[PBEsol] rock-salt CaSe in Fm-3m, +2% biaxial strain in the (001) plane (remark: without LO-TO splitting): highest Γ-point phonon frequency = 193 cm-1 [measured: unstrained CaSe (Fm-3m): highest zone-centre phonon = 168 cm⁻¹ (single crystal, infrared reflection)]
[PBEsol] Na3LiCl4 in Pm-3m: density ρ = 2.177 g/cm3, mean nearest-neighbour distance = 2.748 Å, unit cell dimension a = 5.496 Å, Li–neighbour distance averaged over the 6 closest atoms = 2.748 Å, Na–neighbour distance averaged over the 6 closest atoms = 2.748 Å
[PET-OMAD-S (machine-learned potential)] rhombohedral Sb in R-3m, rhombohedral, under 2 GPa: bulk modulus = 54 GPa [measured: Sb (R-3m) at ambient pressure: bulk modulus = 38.3 GPa (298 K)]
[PBEsol] NaI in Fm-3m (remark: without LO-TO splitting): highest Γ-point phonon frequency = 119 cm-1 [measured: NaI (Fm-3m): highest zone-centre phonon = 115 cm⁻¹ (film, far-infrared transmission)]